{"formula": "ordered Rb2Al2.5In0.5", "sg": "Imm2", "case": "+2% biaxial strain in the (001) plane", "xc": "r2SCAN", "calculated E_gap [eV]": 0.17}
{"formula": "Sn2H2Cl4", "sg": "P21/c", "case": "+2% biaxial strain in the (001) plane", "xc": "LDA", "calculated E_gap [eV]": 3.07}
{"formula": "SmTi2AlN", "sg": "P4/mmm", "xc": "PBEsol", "calculated E_gap [eV]": 0.00}
{"formula": "Tl2CuAuI6", "sg": "I4/mmm", "case": "on the lattice of Cs2CuAuI6", "xc": "HSE06", "remark": "doubtful: two programs disagree under PBEsol", "calculated E_gap [eV]": 1.51}
{"formula": "Cd4S3Se", "sg": "Pmc21", "xc": "HSE06", "calculated E_gap [eV]": 2.03}
{"formula": "Al2GeS", "sg": "I-42d", "case": "at 4 GPa", "xc": "AM05", "calculated E_gap [eV]": 1.00}
{"formula": "Pb4AtI7", "sg": "Cm", "xc": "HSE12", "calculated E_gap [eV]": 3.04}
{"formula": "Ga4AlAs5", "sg": "I-4", "case": "+1% biaxial strain in the (001) plane", "xc": "HSE06@PBE", "calculated E_gap [eV]": 1.36, "measured": "Al0.2Ga0.8As (alloy, F-43m): band gap = 1.7 eV (film, host layers of quantum well solar cell)"}
{"formula": "Na2Mn3Cl8", "sg": "R-3m", "case": "spins 120° order", "xc": "optB86b-vdW+U", "calculated E_gap [eV]": 4.16}
{"formula": "CsS3", "sg": "P-1", "xc": "r2SCAN", "calculated E_gap [eV]": 1.91}
{"formula": "BAl3P4", "sg": "Amm2", "xc": "RS-DDH", "calculated E_gap [eV]": 1.56}
{"formula": "FeGa3", "sg": "P42/mnm", "case": "-0.75% uniaxial strain along [100]", "xc": "HSE06", "calculated E_gap [eV]": 0.97}
{"formula": "C28H16N2", "sg": "C2/c", "case": "at 6 GPa", "xc": "vdW-DF3-opt2", "calculated E_gap [eV]": 1.20}
{"formula": "CuCd2GaS4", "sg": "I-42m", "case": "-1.5% uniaxial strain along [001], other dimensions held", "xc": "PBEsol0", "calculated E_gap [eV]": 2.53}
{"formula": "YbPd2Pt", "sg": "P4/mmm", "case": "-1.6% biaxial strain in the (001) plane", "xc": "HSE06", "calculated E_gap [eV]": 0.00}
{"formula": "potassium oxide (K2O)", "sg": "R-3m", "case": "on the lattice of Tl2O", "xc": "rev-vdW-DF2", "calculated E_gap [eV]": 0.00}
{"formula": "LiMnPO5", "sg": "P-1", "xc": "evGW@r2SCAN", "calculated E_gap [eV]": 3.77}
{"formula": "BaRa2Al3Si3H3", "sg": "R3", "xc": "revPBE0", "calculated E_gap [eV]": 1.93}
{"formula": "LaGdO3", "sg": "P2/c", "xc": "TASK", "calculated E_gap [eV]": 5.15}
{"formula": "Cu5Au5Sn2", "sg": "P2", "case": "at 2.5 GPa", "xc": "HSE06", "calculated E_gap [eV]": 0.00}
{"formula": "Ti2V3Mo", "sg": "R-3m", "xc": "HSE06", "calculated E_gap [eV]": 0.00}
{"formula": "Ca2SiTe4", "sg": "Cmmm", "xc": "HSE06", "calculated E_gap [eV]": 0.00}
{"formula": "ZrW2Se8", "sg": "P-3m1", "xc": "HSEsol", "calculated E_gap [eV]": 0.80}
{"formula": "Pb3STeSe", "sg": "C2/m", "case": "-2.4% biaxial strain in the (100) plane", "xc": "HSE06", "calculated E_gap [eV]": 0.55}
{"formula": "Co2RhNi2Al5", "sg": "Amm2", "case": "+1% biaxial strain in the (010) plane", "xc": "PBEsol", "calculated E_gap [eV]": 0.00}
{"formula": "TiNbMoAl2", "sg": "P-1", "case": "+2% uniaxial strain along [001], other dimensions held", "xc": "r2SCAN", "calculated E_gap [eV]": 0.00}
{"formula": "γ-silicon nitride", "case": "+1.6% uniaxial strain along [110]", "xc": "HSE06", "calculated E_gap [eV]": 4.50, "measured": "unstrained Si3N4 (Fd-3m): band gap = 5.05 eV"}
{"formula": "BaTiO3", "sg": "Amm2", "case": "+3% shear strain between [010] and [100]", "xc": "vdW-DF-C09", "calculated E_gap [eV]": 1.98, "measured": "unstrained BaTiO3 (P4mm): band gap = 3.2 eV"}
{"formula": "silver dicyanamide (AgC2N3)", "sg": "Cmcm", "xc": "TASK", "calculated E_gap [eV]": 3.93}
{"formula": "WNb2Ge2Si4", "sg": "C2/m", "xc": "MS-B86bl", "calculated E_gap [eV]": 0.00}
{"formula": "Sn3GeSi10", "sg": "R3m", "xc": "LDA", "calculated E_gap [eV]": 0.00}
{"formula": "ordered Mg0.25Hg0.75S0.5Se0.5", "sg": "R-3m", "xc": "HSE06", "calculated E_gap [eV]": 0.00}